formula, space group, system, functional, remark, result, expt.
zinc blende SnGe, -, -, PBE+SOC, -, density of electronic states g(E) within roughly 0.2 eV on either side of the Fermi level 0.058 states/eV per atom, -
PtTiSi2, "Pmn2_1, no. 31", "(001) in-plane biaxial strain of +3%, no out-of-plane cell relaxation", GGA-PBE, -, density of electronic states g(E) within roughly 0.2 eV on either side of the Fermi level 0.416 states/eV per atom; strain energy Es 26.82 meV/atom; mean in-plane stress σ∥ (positive = tensile) 8.678 GPa, -
Ti3TaC4, "P-43m, no. 215", -, GGA-PBE, -, density of electronic states g(E) within roughly 0.2 eV on either side of the Fermi level 0.363 states/eV per atom, -
Nb2Zr2HfN5, "R3m, no. 160", -, LAK, -, density of electronic states g(E) within roughly 0.2 eV on either side of the Fermi level 0.357 states/eV per atom, -
ZnPbSe2, "R-3m, no. 166", with the lattice vectors of PbZnS2, GGA-PBEsol, -, density of electronic states g(E) within roughly 0.2 eV on either side of the Fermi level 0.096 states/eV per atom, -
Al4Cu3Pt, "P4/mmm, no. 123", -, LAK, -, density of electronic states g(E) within roughly 0.2 eV on either side of the Fermi level 0.248 states/eV per atom, -
LaAg2, P6/mmm, -, SCAN, -, density of electronic states g(E) within roughly 0.2 eV on either side of the Fermi level 0.751 states/eV per atom; average electron speed at the Fermi level 4.713 10⁵ m/s, -
L10 NiFe, -, "biaxial ε∥ = +2%, (001) plane", RPBE, -, density of electronic states g(E) within roughly 0.2 eV on either side of the Fermi level 0.629 states/eV per atom; average electron speed at the Fermi level 4.686 10⁵ m/s; spin polarization ratio near the Fermi energy -47.34 %; maximum site-projected spin moment 2.640 μB, "unstrained NiFe (alloy, Fm-3m): ordered moment = 2.6 μB (for Fe, neutron diffuse scattering)"
AlCuNi, "P3m1, no. 156", -, GGA-PBEsol, -, density of electronic states g(E) within roughly 0.2 eV on either side of the Fermi level 0.532 states/eV per atom; average electron speed at the Fermi level 4.898 10⁵ m/s; G_Hill 58.49 GPa; Young's modulus (Voigt–Reuss–Hill average) 155.3 GPa; stiffness matrix element C11 230.1 GPa; stiffness matrix element C12 107.4 GPa, -
Ge2Ti2Te5, P-3m1, +1.5% biaxial strain in the (11-20) plane, rev-vdW-DF2, -, density of electronic states g(E) within roughly 0.2 eV on either side of the Fermi level 0.718 states/eV per atom; strain energy Es 2.668 meV/atom; mean in-plane stress σ∥ (positive = tensile) 1.121 GPa, -
HfOTe, "P-6m2, no. 187", with the lattice vectors of PtOTe, LDA (VWN), "doubtful: a control may not isolate what it is meant to, or may not be quite as described", density of electronic states g(E) within roughly 0.2 eV on either side of the Fermi level 0.062 states/eV per atom, -
Al3Pt2, "P-3m1, no. 164", under 8 GPa, GGA-PBE, -, "density of electronic states g(E) within roughly 0.2 eV on either side of the Fermi level 0.170 states/eV per atom; orientationally averaged unscreened plasma frequency 5.515 eV; ħω_p,ab 6.023 eV; ħω_p,c 4.322 eV; directionally averaged resistivity–mean free path product 16.71 10⁻¹⁶ Ω m²; bulk resistivity × MFP, basal plane 14.01 10⁻¹⁶ Ω m²", -
GeS, P63/mmc, -, GGA-PBEsol, -, density of electronic states g(E) within roughly 0.2 eV on either side of the Fermi level 0.143 states/eV per atom, -
PbTa2S6, -, freestanding sheet, LDA, -, density of electronic states g(E) within roughly 0.2 eV on either side of the Fermi level 0.293 states/eV per atom, -
Ni2PdCo2Fe5, "P4/mmm, no. 123", -, GGA-PBEsol, -, density of electronic states g(E) within roughly 0.2 eV on either side of the Fermi level 1.123 states/eV per atom; spin polarization ratio near the Fermi energy -74.07 %; maximum site-projected spin moment 2.821 μB, -
C54-TiSi2, -, under 12 GPa, GGA-PBEsol, -, density of electronic states g(E) within roughly 0.2 eV on either side of the Fermi level 0.345 states/eV per atom, -
Ba2MgIrO6, Fm-3m, on the lattice of Sr2MgIrO6, GGA-PBE, -, density of electronic states g(E) within roughly 0.2 eV on either side of the Fermi level 0.421 states/eV per atom; spin polarization ratio near the Fermi energy 21.40 %; maximum site-projected spin moment 1.171 μB, -
Fe3Co2Pt, P-3m1, -, vdW-DF2, -, density of electronic states g(E) within roughly 0.2 eV on either side of the Fermi level 1.089 states/eV per atom; spin polarization ratio near the Fermi energy -75.68 %; maximum site-projected spin moment 2.870 μB, -
T′-CuLa2O4, -, with the lattice vectors of La2PdO4, WC, doubtful, density of electronic states g(E) within roughly 0.2 eV on either side of the Fermi level 0.197 states/eV per atom, -
rock-salt CdTe, Fm-3m, -, GGA-PBE, -, density of electronic states g(E) within roughly 0.2 eV on either side of the Fermi level 0.440 states/eV per atom; average electron speed at the Fermi level 5.461 10⁵ m/s, -
Co3NiCu3Zn, P-6m2, -, GGA-PBEsol, -, density of electronic states g(E) within roughly 0.2 eV on either side of the Fermi level 0.807 states/eV per atom; spin polarization ratio near the Fermi energy -52.81 %; maximum site-projected spin moment 1.527 μB, -
Co3Mn, "R-3m, no. 166", -, r²SCAN, -, density of electronic states g(E) within roughly 0.2 eV on either side of the Fermi level 0.578 states/eV per atom; average electron speed at the Fermi level 4.844 10⁵ m/s; spin polarization ratio near the Fermi energy -48.31 %; maximum site-projected spin moment 3.301 μB, "Co0.75Mn0.25 (alloy, Fm-3m): ordered moment = 0.6 μB (for Co, average moment)"
BiI, P63/mmc, -, PW91, -, density of electronic states g(E) within roughly 0.2 eV on either side of the Fermi level 1.033 states/eV per atom; average electron speed at the Fermi level 4.759 10⁵ m/s, -
MgSrH4, "P4/mmm, no. 123", -, GGA-PBEsol, -, density of electronic states g(E) within roughly 0.2 eV on either side of the Fermi level 0.059 states/eV per atom, -
InGaNAs, R3m, -, LDA, -, density of electronic states g(E) within roughly 0.2 eV on either side of the Fermi level 0.116 states/eV per atom, -
Ta, "Im-3m, no. 229", -, revPBE, -, density of electronic states g(E) within roughly 0.2 eV on either side of the Fermi level 1.335 states/eV per atom; average electron speed at the Fermi level 5.929 10⁵ m/s; orientationally averaged unscreened plasma frequency 8.739 eV; directionally averaged resistivity–mean free path product 4.298 10⁻¹⁶ Ω m², plasma energy = 6.2 eV
Na3SbAs2Cl2, "Fmm2, no. 42", -, LDA, -, density of electronic states g(E) within roughly 0.2 eV on either side of the Fermi level 0.361 states/eV per atom, -
Li2Br3, R-3c, at 4 GPa, r2SCAN+D4, -, density of electronic states g(E) within roughly 0.2 eV on either side of the Fermi level 0.897 states/eV per atom, -
FePd, "Pm-3m, no. 221", -, GGA-PBEsol, not the ground state, density of electronic states g(E) within roughly 0.2 eV on either side of the Fermi level 1.473 states/eV per atom; average electron speed at the Fermi level 2.773 10⁵ m/s; spin polarization ratio near the Fermi energy -84.28 %; stiffness matrix element C11 127.0 GPa; stiffness matrix element C12 209.6 GPa; stiffness matrix element C44 82.58 GPa, -
SnCuO2, "P4mm, no. 99", +3% strain applied along the [001] axis, LDA, -, density of electronic states g(E) within roughly 0.2 eV on either side of the Fermi level 0.422 states/eV per atom; average electron speed at the Fermi level 3.342 10⁵ m/s, -
K2PbClF6, Fm-3m, at 2 GPa, GGA-PBEsol, -, density of electronic states g(E) within roughly 0.2 eV on either side of the Fermi level 0.716 states/eV per atom, -
EuMnCoAs2, I-4m2, "+2.4% uniaxial strain along [110], other dimensions held", GGA-PBEsol, doubtful, density of electronic states g(E) within roughly 0.2 eV on either side of the Fermi level 0.865 states/eV per atom; spin polarization ratio near the Fermi energy 38.70 %, -